1. TlPt2Se3 [P-3m1, No. 164]: r²SCAN+rVV10 mean atomic volume 23.0 Å³ per atom
2. RbSbF6 [R-3, No. 148]: r²SCAN+rVV10 mean atomic volume 15.3 Å³ per atom
3. CaGeP2S6 [P21, No. 4]: r²SCAN+rVV10 mean atomic volume 21.9 Å³ per atom
4. MoPb12S2 [R3m, No. 160]: r²SCAN+rVV10 mean atomic volume 27.8 Å³ per atom
5. In3Ga2Cl7 [R3, No. 146]: optB86b-vdW mean atomic volume 30.6 Å³ per atom
6. Li2Si7O15 [Aem2, No. 39]: r²SCAN+rVV10 mean atomic volume 12.7 Å³ per atom
7. Mg2InB3 [R-3m, No. 166]: DFT-r2SCAN mean atomic volume 13.0 Å³ per atom
8. HoAgSb2 [P4/nmm, No. 129]: r²SCAN+rVV10 mean atomic volume 23.9 Å³ per atom
9. Ba4Te3 [I-43d, No. 220]: r²SCAN+rVV10 mean atomic volume 39.5 Å³ per atom
10. LiInBr2 [I-42d]: DFT-r2SCAN mean atomic volume 29.7 Å³ per atom
11. TmAgS2 [Pmc21, No. 26]: r²SCAN+rVV10 mean atomic volume 25.4 Å³ per atom
12. Th2Ag2TlPb [P3m1, No. 156]: DFT-r2SCAN mean atomic volume 25.9 Å³ per atom
13. Tl2Pb2BeO4 [C2]: DFT-r2SCAN mean atomic volume 18.8 Å³ per atom
14. Ra4AuHg2Tl [R-3m, No. 166]: DFT-r2SCAN mean atomic volume 38.7 Å³ per atom
15. SrCuTaS4 [I222, No. 23]: DFT-r2SCAN mean atomic volume 23.8 Å³ per atom
16. Hf3Zr3PdBi2 [P-62m, No. 189]: DFT-r2SCAN mean atomic volume 22.3 Å³ per atom
17. Ti4Mo2HgIn [Pmmm]: DFT-r2SCAN mean atomic volume 17.2 Å³ per atom
18. NbVRe2 [Fm-3m]: DFT-PBE mean atomic volume 15.2 Å³ per atom
19. SrSO4 [P21/c, No. 14]: r²SCAN+rVV10 mean atomic volume 13.0 Å³ per atom [lab value: SrSO4 (Pnma): volume 12.83 Å³/atom (diffraction)]
20. Lu3Ir [Pnma]: DFT-r2SCAN mean atomic volume 24.5 Å³ per atom
21. NaCl-type ZrP: DFT-r2SCAN mean atomic volume 18.5 Å³ per atom [lab value: volume 18.30 Å³/atom (diffraction)]
22. Ca3In [Pm-3m, No. 221]: DFT-PBEsol mean atomic volume 31.8 Å³ per atom
23. SrCaN [R-3m, No. 166]: optB86b-vdW mean atomic volume 25.8 Å³ per atom
24. CeCl2F6 [C2/m]: r²SCAN+rVV10 mean atomic volume 16.6 Å³ per atom
25. Th2Si(P2O7)3 [P-3c1, No. 165]: DFT-r2SCAN mean atomic volume 15.3 Å³ per atom
26. NaHS [R3m, No. 160]: DFT-r2SCAN mean atomic volume 17.1 Å³ per atom
27. Be [R-3m, No. 166]: r²SCAN+rVV10 mean atomic volume 7.9 Å³ per atom [lab value: Be (P63/mmc): volume 8.11 Å³/atom (diffraction)]
28. ordered Sr0.5Ca0.5PdH2 [P4/mmm, No. 123]: DFT-r2SCAN mean atomic volume 12.8 Å³ per atom
29. Cs6Na2Pb [Fm-3m, No. 225]: r²SCAN+rVV10 mean atomic volume 81.7 Å³ per atom
30. cubic BiF3: DFT-r2SCAN mean atomic volume 11.6 Å³ per atom [lab value: volume 12.09 Å³/atom (295 K, diffraction)]
31. Cs2AlBS4 [P-1, No. 2]: DFT-r2SCAN mean atomic volume 32.4 Å³ per atom
32. Ca2GeSbBr5 [P3m1, No. 156]: r²SCAN+rVV10 mean atomic volume 32.4 Å³ per atom